Calculated properties

| compound | symmetry | system | theory | result | experimental value |
|---|---|---|---|---|---|
| BaCr2O4 | Pmmn | - | r2SCAN+U | bulk modulus 129 GPa | - |
| BaIrSi3 | I4mm | (001) face | DFT (r2SCAN) | surface energy 1.1 J/m² | - |
| GaSe | Pnnm | - | DFT (r2SCAN) | calculated Kane energy of the transition across the least direct gap 1.64 eV | - |
| CuBe18BSe16S4 | P-42m | temperature: 300 | DFT (r2SCAN) | lattice thermal conductivity in its best direction at 300 K by the Boltzmann equation in r2SCAN 37.29 W/(m K); mean lattice thermal conductivity with one isotope of each element at 300 K by the Boltzmann equation in r2SCAN 38.50 W/(m K); share of the heat-carrying phonons' scattering that is by four-phonon collisions at 300 K by the Boltzmann equation in r2SCAN 5.2 %; free path beyond which half of the heat is carried at 300 K by the Boltzmann equation in r2SCAN 254.4 nm; lattice thermal conductivity along a at 300 K by the Boltzmann equation in r2SCAN 37.29 W/(m K); lattice thermal conductivity along b at 300 K by the Boltzmann equation in r2SCAN 37.29 W/(m K) | - |
| Ni2GaAl2 | P-3m1 | - | DFT (r2SCAN) | bulk modulus 147 GPa | - |
| RhTe2 | Pnma | - | DFT (PBEsol) | bulk modulus 80 GPa | - |
| MgAl2O4 spinel | Fd-3m | - | r2SCAN, harmonic | lowest optical phonon at Γ (negative if imaginary) by r2SCAN 266 cm⁻¹; highest phonon at Γ without the LO shift by r2SCAN 769 cm⁻¹; lowest phonon among the waves that double the cell (negative if imaginary) by r2SCAN 143 cm⁻¹; most imaginary phonon (negative, or 0 if there is none) by r2SCAN 0 cm⁻¹; top of the phonon spectrum by r2SCAN 855 cm⁻¹; mean phonon frequency by r2SCAN 473 cm⁻¹ | highest zone-centre phonon = 768 cm⁻¹ (cubic spinel, single crystal, confocal Raman) |
| CsVO3 | Pbcm | - | DFT (r2SCAN) | volume 19 Å³ per atom | volume = 19.11 Å³/atom (diffraction) |
| MnGe2O6 | P42/mnm | - | hybrid DFT (HSE06) | calculated band gap 3.0 eV | - |
| BSO4F | P3 | - | DFT (r2SCAN) | net moment 0.0 μB per atom | - |
| Ga3OCl5 | P-1 | (101) face | r2SCAN+rVV10 | surface energy 0.1 J/m² | - |
| KNaMgBr4 | Pnma | temperature: 300 | Boltzmann equation in PET-MAD, on a structure that the potential relaxed and DFT didn't | mean width of the phonons, as a share of their frequency, at 300 K by the Boltzmann equation in a learned potential 8.25 % | - |